Simulation summary

crystal & space group & system & functional & remark & average volume per atom [Å^3/atom] & lab value \\
\hline
TaInS2 & P-6m2 & - & HSE & - & 20.8 & - \\
ordered PbSi$_{0.25}$Ge$_{0.75}$ & P3m1 & (10$\bar{1}$0) biaxial strain, ε = -1.5% & GGA-PBEsol & - & 30.4 & - \\
ordered P$_{2}$Se$_{0.5}$S$_{0.5}$ & P$\bar{1}$ & - & LDA & doubtful: it relaxed to a cell whose proportions differ from the given one's by over 8% & 20.2 & - \\
TiMoIr3Co3 & P-4m2 & - & BLYP & - & 13.8 & - \\
CaAg2 & C2/m & - & SevenNet-l3i5 (machine-learned potential) & - & 23.9 & CaAg2 (Imma): volume = 23.05 Å³/atom (diffraction) \\
Ge$_{3}$Se$_{5}$O & P1 & - & SevenNet-0 (machine-learned potential) & - & 26.7 & - \\
AlB2-type CaSi2 & P6/mmm & at 5 GPa & BLYP & - & 19.9 & CaSi2 (P-3m1) at ambient pressure: volume = 22.25 Å³/atom (diffraction) \\
CuIn$_{5}$ & P4/mmm & - & r²SCAN & - & 23.1 & - \\